Calculated properties

PET-OMat-S (machine-learned potential) run on tetragonal Mn2CuZn (P4/mmm) (remark: not the ground state) finished: lowest zone-centre optic mode frequency (negative when imaginary) = 152.6 cm^-1
LDA run on trigonal ordered MoSe1.25Te0.75 (P3m1) (remark: doubtful: it includes the strain energy of another functional's geometry) finished: E_f = -0.52 eV per atom
PET-OMAD-S (machine-learned potential) run on Ta2NbSi3C6 (P3m1) (remark: without LO-TO splitting) finished: highest Γ-point phonon frequency = 805 cm^-1
PBEsol run on orthorhombic VTaO4 (Cmc2_1) finished: total magnetic moment per atom = 0.33 μB/atom
PBEsol run on SnBiSbS4, two-dimensional structure finished: average nearest-neighbour interatomic distance = 2.754 angstrom, separation of the outermost nuclei along the surface normal = 9.895 angstrom, lattice parameter a = 3.953 angstrom, mean radius of the first coordination shell around the sulfur site = 2.820 angstrom
RPBE run on rhombohedral MnPbO3 (R-3c), at a pressure of 2.5 GPa finished: total magnetic moment per atom = 0.60 μB/atom
PBEsol+D3(BJ) run on CaGeSe3, sheet (remark: doubtful) finished: vacuum work function = 6.66 eV
MACE-MPA-0+D3(BJ) (machine-learned potential) run on rhombohedral ordered Ga0.5Al1.5O3 (R-3), -1% isotropic strain within the (0001) plane finished: elastic strain energy = 3.253 meV atom⁻¹, average in-plane stress (tensile positive) = -5.607 GPa
PBE run on cubic Cs2MoNaF6 (Fm-3m) finished: E_f = -2.64 eV per atom
HSE06 run on Cd2AsI, sheet finished: calculated band-gap energy = 0.96 eV
r²SCAN run on orthorhombic Ti2ZrVSi4 (Pmmm) finished: crystallographic density Dx = 4.875 g cm⁻³, average nearest-neighbour interatomic distance = 2.581 angstrom, lattice parameter a = 3.609 angstrom, unit-cell parameter b = 4.356 angstrom, cell length c = 7.588 angstrom, average distance from the Zr site to its 12 nearest neighbors = 2.828 angstrom
MACE-MPA-0 (machine-learned potential) run on rhombohedral ordered Sn0.5Ge0.5Te (R-3m), -2% isotropic strain within the (11-20) plane finished: elastic strain energy = 6.417 meV atom⁻¹, average in-plane stress (tensile positive) = -1.768 GPa
SevenNet-0 (machine-learned potential) run on ZrSiO4 (P63mc), +3% biaxial strain in the (0001) plane, other dimensions held finished: elastic strain energy = 29.84 meV atom⁻¹, average in-plane stress (tensile positive) = 6.295 GPa
HSE06@PBE run on rhombohedral ordered GaSe0.5S0.5 (R3m) finished: calculated lowest direct bandgap = 2.071 eV
SevenNet-l3i5 (machine-learned potential) run on rhombohedral PtFe (R-3m) (remark: not the ground state) finished: volume = 14.0 A^3/atom [experiment: PtFe (P4/mmm): volume = 13.80 Å³/atom (diffraction)]
LDA run on tetragonal Hf2Ir3Pt3B2 (P4mm) finished: calculated band-gap energy = 0.00 eV
EAM (force field) run on FePtNi2 (Pmmm), +1.2% biaxial strain in the (001) plane finished: volume = 11.7 A^3/atom
rev-vdW-DF2 run on 2H-WTe2 (P63/mmc), -0.75% biaxial strain in the (0001) plane finished: direction-averaged hole mass mh (harmonic mean) = 0.485 mₑ, elastic strain energy = 1.498 meV atom⁻¹, average in-plane stress (tensile positive) = -1.208 GPa
PET-MAD-S 1.6 (machine-learned potential) run on monoclinic Sc2InN3 (C2/m), C2/m atomic arrangement with 50% mixed pairs finished: ΔE relative to the C2/m ordered structure (44% unlike pairs) = 7.410 meV atom⁻¹
WC run on orthorhombic ordered InTe0.5S0.5 (Ama2) finished: E_f = -0.37 eV per atom
r²SCAN run on Li2Mg4CoAu (R-3m), +1.2% uniaxial strain along [0001] finished: DOS near EF (about ±0.2 eV) = 0.502 states/eV per atom
vdW-DF-C09 run on cubic HfCd2 (Fd-3m) finished: bulk modulus K = 111 GPa
PW91 run on indium monochloride (InCl), two-dimensional structure finished: ionization potential = 5.18 eV
r²SCAN run on monoclinic ZnCo2Mn2O8 (C2) finished: highest spin moment of any atom = 3.580 Bohr magnetons
LDA run on CuSbTe2 (R3m), at 4 GPa finished: DOS near EF (about ±0.2 eV) = 0.524 states/eV per atom, mean magnitude of the group velocity on the Fermi surface = 6.989 10⁵ m/s
LDA run on Rb2CdSe2O6 (R-3m) finished: εs = 8.1
r²SCAN run on rhombohedral ScInO3 (R3c) finished: crystallographic density Dx = 5.601 g cm⁻³, average nearest-neighbour interatomic distance = 2.084 angstrom, lattice parameter a = 5.425 angstrom, cell length c = 14.50 angstrom, average distance from the In site to its 6 nearest neighbors = 2.202 angstrom
r²SCAN run on tetragonal lead(II) titanate, [001] axis strained uniaxially by +1.6% (remark: doubtful: it relaxed to a cell whose proportions differ from the given one's by over 8%) finished: volume = 13.2 A^3/atom [experiment: unstrained PbTiO3 (P4mm): volume = 12.68 Å³/atom (298 K, diffraction)]
PBEsol run on hexagonal ZrSiC2 (P6_3mc) finished: calculated band-gap energy = 0.78 eV
PET-OMAD-S (machine-learned potential) run on tetragonal AuBS2 (I-42d) finished: volume = 15.6 A^3/atom
PBEsol run on tetragonal ordered SrHf0.5Ti0.5O3 (P4mm) finished: volume = 12.9 A^3/atom
PBEsol run on rhombohedral potassium metatantalate (KTaO3) (R-3) finished: calculated lowest direct bandgap = 4.577 eV [experiment: KTaO3 (Pm-3m): smallest direct gap = 4.35 eV (single crystal, spectroscopic ellipsometry)]